Computed values

Calculations on Ge3Si5 (space group P3m1) (-3% biaxial strain in the (0001) plane) with GFN1-xTB (tight binding) (remark: doubtful: the gap is so narrow that the bands may be crossed or inverted) yield a calculated E<sub>g</sub>^dir of 0.439 eV. Calculations on Bi<sub>2</sub>Sb<sub>2</sub>Se<sub>3</sub>STe<sub>2</sub> (space group No. 6) (sheared by +1.5% between the [100] and [010] axes) with PBE+D3(BJ) yield a mean nearest-neighbour distance of 2.844 angstrom, a minimum distance from Se to its nearest neighbors of 2.804 angstrom and a longest Se bond length in the first coordination shell of 2.887 angstrom. Calculations on Mg<sub>8</sub>Gd<sub>3</sub>CuZn<sub>6</sub> (space group No. 189) with PBE+U yield a max. atomic spin moment m<sub>s</sub> of 7.010 μ_B. With PW91, we obtain for Si2GeSn (space group P3m1) (+1% biaxial strain in the (0001) plane) a calculated E<sub>g</sub> of 0.0 eV. With DFT-PBEsol, we obtain for GeSiN<sub>2</sub>O (space group No. 8) (biaxial ε<sub>∥</sub> = -1%, (001) plane) a longest N bond length in the first coordination shell of 1.834 angstrom and an out-of-plane strain normal to (001) of 0.244 %. Calculations on zinc-blende HgSe (space group F-43m) (+1.2% biaxial strain in the (111) plane) with MACE-MPA-0 (machine-learned potential) yield a wavenumber of the lowest-lying optical phonon at the Brillouin zone centre (negative if imaginary) of 99.04 cm-1. With HSE06@PBE, we obtain for HfO<sub>2</sub> (space group No. 164) (sheared by +5.4% between the [11-20] and [0001] axes) a calculated E<sub>g</sub> of 6.2 eV. When unstrained HfO2 (phase not stated) is measured, the band gap is 5.65 eV (300 K). With DFT (LDA), we obtain for Mg2SnGeO4 (space group Cm) (-2% uniaxial strain along [100]) a calculated E<sub>g</sub>^dir of 2.033 eV. With DFT-PBEsol, we obtain for Sc<sub>3</sub>Al<sub>2</sub>N<sub>5</sub> (space group No. 71) (remark: doubtful) a CBM effective mass of 0.35 mₑ. With PW91, we obtain for CoNi<sub>3</sub>Si<sub>8</sub> (space group No. 221) (remark: doubtful) an electronic DOS in a window of about ±0.4 eV centered on the Fermi energy of 0.185 states/eV per atom. Calculations on ZrSi2-type TiGe<sub>2</sub> with DFT-PBE yield a volume per atom of 16 Å³/atom. Experimentally, TiGe2 (Fddd) has a volume of 15.97 Å³/atom (diffraction). Calculations on NiCu<sub>5</sub> (space group No. 12) with DFT-r2SCAN yield an electronic DOS in a window of about ±0.2 eV centered on the Fermi energy of 0.419 states/eV per atom.